- Te8S (C2, monoclinic): HSE06 theoretical Eg 0.64 eV
- WMnSr2O6 (P21/c, monoclinic): HSE06 theoretical Eg 2.92 eV
- Mg2Ti3O8 (P1): PBE0 theoretical Eg 5.38 eV
- NH4LiZnBr4 (Pna21, orthorhombic): G0W0 with spin-orbit coupling theoretical Eg 6.73 eV
- delafossite RhCuO2 (R-3m, rhombohedral): HSE06 theoretical Eg 2.30 eV [expt.: optical gap = 1.9 eV (roughly, at an unstated temperature, by diffuse reflectance, on a powder)]
- MgZnS2 (P-4m2): r²SCAN theoretical Eg 3.23 eV
- Fe2Co3 (I4/mmm): r²SCAN theoretical Eg 0.00 eV
- AlAgK2Sb2 (Ibam, orthorhombic): r²SCAN theoretical Eg 0.64 eV
- Tb2Hf2O7 (Fd-3m): r²SCAN (remark: 4f levels left out) theoretical Eg 3.76 eV
- Ti2Po3O10 (P-1, triclinic): HSE06 theoretical Eg 3.29 eV
- rutile GeO2 (P42/mnm, tetragonal): DD-RSH-CAM with spin-orbit coupling theoretical Eg 5.13 eV [expt.: band gap = 4.68 eV (rutile)]
- In2SnSe4 (P-3m1): r²SCAN theoretical Eg 0.11 eV
- Zn2BF4As (C2, monoclinic): HSE06 theoretical Eg 3.64 eV
- Ba2SiP4 (I-42d, tetragonal): TASK theoretical Eg 1.74 eV
- SiTe (Cmc21, orthorhombic): r2SCAN+D4 theoretical Eg 0.66 eV [expt.: SiTe (amorphous): optical gap = 1.24 eV (mobility edge to mobility edge transition, pump-probe reflectivity)]
- AgSe (Pbca, orthorhombic): HSE06 theoretical Eg 1.20 eV
- InK5Se4 (P21/c, monoclinic): HSE06 theoretical Eg 2.58 eV
- PtSe2 (R-3m, rhombohedral): r2SCAN+D4 theoretical Eg 0.88 eV [expt.: PtSe2 (1T, P-3m1): band gap = 0.62 eV (film, bilayer, scanning tunneling spectroscopy)]
- HgBaKAs (F-43m, cubic): r2SCAN+rVV10 theoretical Eg 0.93 eV
- Mo2SrK2O8 (R-3m, rhombohedral): r2SCAN+rVV10 theoretical Eg 4.80 eV
- MgAg2GeTe4 (R-3m, rhombohedral): HSE06 theoretical Eg 0.00 eV
- Sn2GeN4 (Fd-3m, cubic): HSE06 theoretical Eg 1.95 eV
- CuCsPTeSe2 (P21/c, monoclinic): r²SCAN theoretical Eg 1.30 eV
- SnPr2Sb4 (Immm, orthorhombic): r²SCAN (remark: 4f levels left out) theoretical Eg 0.00 eV
- ordered In1.5Al0.5S3 (R3, rhombohedral): HSE06 theoretical Eg 1.88 eV
- Ta2SrSi4O14 (Amm2, orthorhombic): HSE06 theoretical Eg 5.79 eV
- Ca2Sr3Ge (P4132, cubic): r²SCAN theoretical Eg 0.00 eV
- MgCd3Te4 (Amm2): G0W0 with spin-orbit coupling theoretical Eg 1.96 eV
- ordered BeSnAs0.5P1.5 (C2, monoclinic): HSE06 theoretical Eg 1.48 eV
- VBiO3 (P21/c, monoclinic): r2SCAN+U theoretical Eg 1.27 eV
- BaB3N3F2 (P321, trigonal): r2SCAN+rVV10 theoretical Eg 4.99 eV
- As2Te2Se (R-3m): r2SCAN+rVV10 theoretical Eg 0.60 eV [expt.: As2Te2Se (amorphous): optical gap = 0.83 eV (298 K, glass; edge at 15% transmission, 0.178 cm thick (absorption about 8 cm-1), optical transmission)]